Calculated properties

r2SCAN gives ordered Ta₀.₇₅Nb₀.₂₅Mn [Pmmm, no. 47] a V/N of 14.1 Å³/atom.
r2SCAN gives Ni5As2 [P63cm] a V/N of 11.7 Å³/atom. Measurements on Ni5As2 (P63cm) find a volume of 12.02 Å³/atom (diffraction).
r2SCAN predicts that Cu2 Se4 Si1 [I4̄2m, no. 121] has a V/N of 22.1 Å³/atom.
r2SCAN gives Sr2FeGeN [P21/m] a V/N of 23.0 Å³/atom.